First-principles data

crystal & space group & functional & rigidity modulus [GPa] & Young modulus [GPa] & ν & calculated density [g cm⁻³] & inverse volume compressibility [GPa] & universal elastic anisotropy (A_U) & lab value \\
\hline
tetragonal aurous iodide (AuI) & P4_2/ncm & r2SCAN+rVV10 & 7.9 & 20.6 & 0.31 & 8.43 & 17.9 & 0.20 & density = 8.25 g/cm³ (tetragonal), bulk modulus = 18.1 GPa (295 K, synchrotron powder XRD in a diamond-anvil cell to 3.3 GPa) \\
hexagonal Os2Dy & P6_3/mmc & r2SCAN & 48.9 & 137 & 0.40 & 16.9 & 228 & 0.09 & - \\
Y2Ni3RuGe4 & P-4m2 & r2SCAN & 69.7 & 180 & 0.29 & 7.69 & 142 & 0.10 & - \\
monoclinic Ti4ScSe8 & C2 & r2SCAN & 36.5 & 89.4 & 0.22 & 5.00 & 53.0 & 0.43 & - \\
CaPt3Cu2 & P6/mmm & r2SCAN & 67.9 & 178 & 0.31 & 12.3 & 157 & 0.11 & - \\
hexagonal Fe6MnP4 & P-6m2 & r2SCAN & 75.3 & 192 & 0.28 & 6.78 & 140 & 0.70 & - \\
hexagonal BiInSc4N2 & P-6m2 & r2SCAN & 64.4 & 161 & 0.25 & 6.33 & 108 & 0.10 & - \\
tetragonal GaCu2BS4 & I-4 & r2SCAN & 50.2 & 129 & 0.29 & 4.29 & 101 & 0.59 & - \\
orthorhombic Ba2NaO & Cmme & r2SCAN+rVV10 & 5.3 & 13.7 & 0.29 & 2.93 & 10.3 & 1.8 & - \\
hexagonal ZrRh2Ba3O9 & P6_3/mmc & r2SCAN & 63.5 & 166 & 0.31 & 6.77 & 141 & 0.16 & - \\
CrAsSe & P213 & r2SCAN & 60.8 & 149 & 0.22 & 5.95 & 89.2 & 0.13 & - \\
SrMnCuGe2 & I-4m2 & r2SCAN & 49.9 & 122 & 0.22 & 6.00 & 72.2 & 0.18 & - \\